compound, symmetry, case, functional, remark, result, measured
rhombohedral Pb2Si3C3Sn2, R3m, -, rev-vdW-DF2, -, mean atomic volume 18.3 A^3/atom, -
tetragonal CoPt2Ni3Si6, P4mm, ε_biax = +1% in the (001) plane, GGA-PBEsol, -, mean atomic volume 12.6 A^3/atom, -
CdCl2-type NiCl2, R-3m, ε_biax = -1% in the (0001) plane, vdW-DF-C09, -, mean atomic volume 18.5 A^3/atom, unstrained NiCl2 (R-3m): volume = 20.31 Å³/atom (diffraction)
cubic Nb3In, Pm-3n, -, PET-OMAD-S (machine-learned potential), -, mean atomic volume 18.2 A^3/atom, volume = 18.64 Å³/atom (diffraction)
rhombohedral TaGe2Sb, R3m, -, r²SCAN, -, mean atomic volume 20.8 A^3/atom, -
trigonal Ti4Nb2CN, P-3m1, -, r²SCAN, -, density 5.916 g/cc; average nearest-neighbour interatomic distance 2.315 Å; unit cell dimension a 2.980 Å; lattice parameter c 14.72 Å; average Nb-site bond length (12 nearest neighbors) 3.002 Å, -
hexagonal BiSe, P6_3mc, -, PBE+D3(BJ), -, computed bandgap 0.00 eV, -
CdGePSb, R3m, -, GGA-PBEsol, -, N(E) within ~0.2 eV of EF 0.537 states/eV per atom; mean magnitude of the group velocity on the Fermi surface 3.933 10⁵ m/s, -
NiCuAl, P3m1, -, SevenNet-0 (machine-learned potential), -, elastic tensor component C44 55.57 GPa; Poisson's ratio νH in the Hill approximation 0.363; longitudinal wave velocity of the polycrystalline aggregate 5.214 km/s; shear sound speed (polycrystalline) 2.417 km/s; Debye temperature ΘD from the average sound velocity 348.8 K, -
WFe2 Laves phase, -, -, GGA-PBE, doubtful, N(E) within ~0.4 eV of EF 1.128 states/eV per atom; spin polarization P close to the Fermi level 8.05 %; maximum site-projected spin moment 1.144 μB, -
InPO4, P3121, -, GGA-PBEsol, -, density 4.135 g/cc; average nearest-neighbour interatomic distance 1.629 Å; unit cell dimension a 4.981 Å; lattice parameter c 11.77 Å; average P-site bond length (4 nearest neighbors) 1.548 Å, "InPO4 (orthorhombic, Cmcm): density = 4.9 g/cm³ (298 K)"
tetragonal HfTiO4, P-4m2, P = 12 GPa, TPSS, doubtful, directional harmonic mean hole mass ⟨1/mh*⟩⁻¹ 1.443 mₑ, -
orthorhombic MnFePtNi, Pmmm, ε_biax = +3% in the (010) plane, SCAN, not the ground state, magnetic moment per atom 1.93 μ_B/atom, -
tetragonal WMoS6, P4mm, -, GGA-PBEsol, -, density 3.391 g/cc; average nearest-neighbour interatomic distance 2.206 Å; unit cell dimension a 6.295 Å; lattice parameter c 5.834 Å; mean first-shell distance at the S site 2.265 Å, -
BaSrZr2O6, I-42m, -, HSE06@PBE, -, "computed direct gap Eg,dir 5.452 eV", -
MnP-type NiSi, Pnma, shear strain of +6.75% between the [010] and [100] directions, r²SCAN, -, N(E) within ~0.2 eV of EF 0.245 states/eV per atom, -